Computed values

PET-OMat-S (machine-learned potential) predicts that 2H-SiC(101̄0) surface (H-terminated 5.3 Å slab) has a surface energy γ relative to the bulk crystal and gas-phase H₂ of -0.158 J m⁻².
GGA-PBE predicts that ferroelectric orthorhombic HfO₂(100) surface (5.2 Å thin film) has a calculated minimum direct band gap of 4.114 eV. Experimentally, bulk HfO2 (monoclinic, P21/c) has a smallest direct gap of 5.61 eV (powder, 300 K, diffuse reflectance).